- Ti8C3N4 [C2/m]: r²SCAN bulk modulus K 256 GPa
- Ca3ScPd4 [No. 47]: r²SCAN bulk modulus K 65 GPa
- Pd7Ge [No. 225]: r²SCAN bulk modulus K 182 GPa
- CaNi4In6 [No. 187]: r²SCAN bulk modulus K 91 GPa
- Tm3NiRhIn4 [P-6]: r2SCAN+rVV10 bulk modulus K 93 GPa
- LiMnP2O7 [No. 4]: r2SCAN+U bulk modulus K 62 GPa
- Sc6Fe2Cd [No. 71]: r²SCAN bulk modulus K 65 GPa
- AlSb(BO3)2 [No. 148]: r²SCAN bulk modulus K 175 GPa
- Ti3TaCo8 [No. 160]: r²SCAN bulk modulus K 192 GPa
- La6FeSn2 [No. 225]: r²SCAN bulk modulus K 40 GPa
- InGaAsP [No. 24]: r2SCAN+rVV10 bulk modulus K 73 GPa
- Ba2Sn2Bi [Immm]: r2SCAN+rVV10 bulk modulus K 37 GPa
- Fe2(SO4)3 [No. 14]: r2SCAN+U bulk modulus K 57 GPa
- Hf3Al2 [P42/mnm]: r²SCAN bulk modulus K 122 GPa
- YBiO3 [No. 161]: r²SCAN bulk modulus K 48 GPa
- Ir3Zn [No. 194]: r²SCAN bulk modulus K 291 GPa
- YPt2Zn4 [I4/mmm]: r²SCAN bulk modulus K 141 GPa
- CaCuN [No. 123]: r2SCAN+rVV10 bulk modulus K 103 GPa
- Ba2Bi2O5 [P21/c]: r²SCAN bulk modulus K 48 GPa
- rhombohedral Sb2Te3: r2SCAN+D4 bulk modulus K 28 GPa; vs experiment: bulk modulus = 36.1 GPa (alpha, rhombohedral, powder, equation of state from earlier experiments)
- Ti5Re4Al [P4/m]: r²SCAN bulk modulus K 205 GPa
- MgPd3As [C2/m]: r2SCAN+rVV10 bulk modulus K 132 GPa
- Ti4NbIn3 [No. 123]: r²SCAN bulk modulus K 118 GPa
- Sr10Fe10O29 [No. 47]: r2SCAN+U bulk modulus K 155 GPa
- BiFe(BO3)2 [No. 148]: r2SCAN+U bulk modulus K 159 GPa
- Hf5C4N [Immm]: r²SCAN bulk modulus K 253 GPa
- stannite CuZn2InS4 [No. 121]: r2SCAN+rVV10 bulk modulus K 79 GPa
- Gd2MoO6 [No. 142]: r2SCAN+U bulk modulus K 120 GPa
- Ag2Au3Zn3 [No. 71]: GGA-PBEsol bulk modulus K 137 GPa
- ordered Sn0.5Si0.5Te [No. 6]: r2SCAN+rVV10 bulk modulus K 36 GPa
- NaSbTe2 [R-3m]: r2SCAN+rVV10 bulk modulus K 34 GPa
- Pd2Ga3 [No. 164], spin-restricted: r²SCAN bulk modulus K 119 GPa